Computed values

According to r²SCAN0, AlO$_{2}$H (space group Pmn2$_{1}$) has a heat of formation of -2.53 eV atom⁻¹. Experimentally, AlO2H (boehmite, Cmcm) has a formation enthalpy of -994 kJ/mol, or -2.58 eV/atom (298 K).
According to r²SCAN, Ni$_{2}$ScB$_{2}$ (space group I4/mmm) has a modulus of rigidity of 121 GPa and an elastic modulus (E) of 306 GPa.
According to the learned potential PET-OMATPES, at its own relaxed structure and not DFT's, BeCoSiO4 (space group I-4) has a MLIP-relaxed volume of 10.22 Å³/atom, a ML-potential energy of formation for structures optimised with the same potential of -2.421 eV atom⁻¹ and a MLIP energy above competing phases (MLIP-relaxed structures) of 60 meV atom⁻¹.
According to r²SCAN, HgCd2O3 (space group C2) has a heat of formation of -0.97 eV atom⁻¹.
At the r²SCAN level, Sr2Co2O5 (space group Pmmm) shows an average volume per atom of 12.6 Å³/atom. Measurements on Sr2Co2O5 (Ima2) find a volume of 13.36 Å³/atom (diffraction).
At the r²SCAN+rVV10 level, NiMnO$_{4}$H$_{2}$ (space group C2/m) shows a volumetric mass density of 4.41 g/cm^3 and an atomization energy per atom of 4.56 eV atom⁻¹.
According to r²SCAN, RbCuF4 (space group Cmcm) has a heat of formation of -2.19 eV atom⁻¹.
According to r²SCAN, Ga$_{8}$Cu$_{3}$Lu$_{3}$ (space group Immm) has an average volume per atom of 16.7 Å³/atom.